formula & space group & system & functional & mean atomic volume [Å3/atom] & measured \\
\hline
Al2TeS & R-3m & - & PBEsol & 20.4 & - \\
AlCs$_{2}$H$_{6}$In & Fm$\bar{3}$m & - & revTPSS & 16.6 & - \\
W3MoSe8 & Pmm2 & - & GFN1-xTB (tight binding) & 19.0 & - \\
Co$_{2}$NiSi$_{6}$ & P$\bar{3}$m1 & under 6 GPa & MACE-MPA-0 (machine-learned potential) & 12.7 & - \\
C$_{2}$NbSi & R3m & uniaxially strained by +1.5% along [1$\bar{1}$00] & PET-OMAD-S (machine-learned potential) & 12.3 & - \\
AsGaIn$_{3}$Sb$_{3}$ & Pmm2 & - & AM05 & 32.2 & - \\
β-Ag$_{2}$Te & P2$_{1}$/c & - & PBEsol & 21.8 & volume = 22.58 Å³/atom (295 K, diffraction) \\
ZrTaWSi6 & P2 & +1.5% uniaxial strain along [010] & PBEsol & 14.7 & - \\